KBa2InBr6 (space group R3); r²SCAN+SOC; atomic volume: 42.7 A^3/atom
Ir3Au (space group R-3m), (0001) biaxial strain, ε = -1%; SevenNet-0 (machine-learned potential); atomic volume: 15.3 A^3/atom
HfNiGe (space group P63mc); PBEsol; atomic volume: 15.2 A^3/atom
CuAuF4 (space group C2/m); r²SCAN+D3(BJ); atomic volume: 13.3 A^3/atom
rock-salt cadmium(II) sulfide, (001) biaxial strain, ε = +2%; AM05; atomic volume: 20.4 A^3/atom; vs measured: unstrained CdS (F-43m): volume = 24.81 Å³/atom (diffraction)
Heusler Co2FeSi, uniaxially strained by -3.6% along [001]; LDA; atomic volume: 10.3 A^3/atom
SrPt2Hg3 (space group P6/mmm); BLYP; atomic volume: 25.5 A^3/atom
AgZrSe2 (space group P-3m1); PET-MAD-S 1.6 (machine-learned potential); atomic volume: 21.6 A^3/atom
BaSrMg3O5 (space group Imm2); PBEsol; atomic volume: 13.5 A^3/atom
ZnAl2ZrN4 (space group Pm); r²SCAN; atomic volume: 12.0 A^3/atom
PoTeSe4 (space group P2/m); LDA; atomic volume: 26.9 A^3/atom
Sr2Ag2Al (space group Immm); MS-B86bl; atomic volume: 27.9 A^3/atom
Cd2SnSiBi4 (space group I-4); PBEsol; atomic volume: 35.2 A^3/atom
orthorhombic barium indium oxide, (001) biaxial strain, ε = +1%; r²SCAN; atomic volume: 17.2 A^3/atom; vs measured: unstrained Ba2In2O5 (Ima2): volume = 16.97 Å³/atom (diffraction)
Ca2HfSe4 (space group I4/mmm); SevenNet-l3i5 (machine-learned potential); atomic volume: 28.4 A^3/atom
Cd4HgS4Te (space group Imm2), (001) biaxial strain, ε = -2%; PBEsol; atomic volume: 26.2 A^3/atom
Sc2TaNbSe8 (space group C2); PET-OMAD-S (machine-learned potential); atomic volume: 22.1 A^3/atom
SrYGa (space group P4/nmm); PBEsol; atomic volume: 30.9 A^3/atom
MgLuAlO4 (space group Imma); HSE06; atomic volume: 11.5 A^3/atom
D019 Fe3Sn, uniaxially strained by -1% along [1-100]; HSE12; atomic volume: 15.0 A^3/atom; vs measured: unstrained Fe3Sn (P63/mmc): volume = 13.98 Å³/atom (diffraction)
orthorhombic lanthanum orthotantalate, (100) biaxial strain, ε = +3%; r²SCAN; atomic volume: 14.3 A^3/atom; vs measured: unstrained LaTaO4 (Cmc21): volume = 13.72 Å³/atom (diffraction)
WPtAu (space group I4mm); vdW-DF3-opt1; atomic volume: 15.9 A^3/atom
Ta3Ga (space group Pmmn); PBEsol; atomic volume: 16.9 A^3/atom
YLu3Sb2Se2 (space group Cm); r²SCAN; atomic volume: 25.5 A^3/atom
TiZr3Mo2C3 (space group P3m1); PBEsol; atomic volume: 14.4 A^3/atom
RbK4AuP2 (space group R-3m); PBEsol; atomic volume: 29.9 A^3/atom
CaVO2 (space group R-3m); HSE06 (remark: not the ground state); atomic volume: 11.7 A^3/atom
ordered CdS0.25Se0.75 (space group R3m), (0001) biaxial strain, ε = -2%; Stillinger-Weber (force field); atomic volume: 26.2 A^3/atom
ZnGaNO (space group Pca2_1); PBEsol; atomic volume: 11.6 A^3/atom
LiCo2Si (space group Fm-3m); HSE06; atomic volume: 9.7 A^3/atom
Zn3In (space group P6_3/mmc); r²SCAN; atomic volume: 17.7 A^3/atom
Sr2Mo4SiGe3C2 (space group I4mm); BEEF-vdW; atomic volume: 17.3 A^3/atom